Computed values

Calculations on Hf3Ti3CoSb2 (space group P-62m, No. 189) (constrained to the Hf3Zr3CoSb2 lattice) with SG4 yield a density of electronic states g(E) within roughly 0.2 eV on either side of the Fermi level of 0.848 states/eV per atom.
With DFT-PBEsol, we obtain for pyrite-type SnO2 (space group Pa-3, No. 205) an average volume per atom of 11.1 Å^3/atom. When SnO2 (P42/mnm) is measured, the volume is 11.92 Å³/atom (diffraction).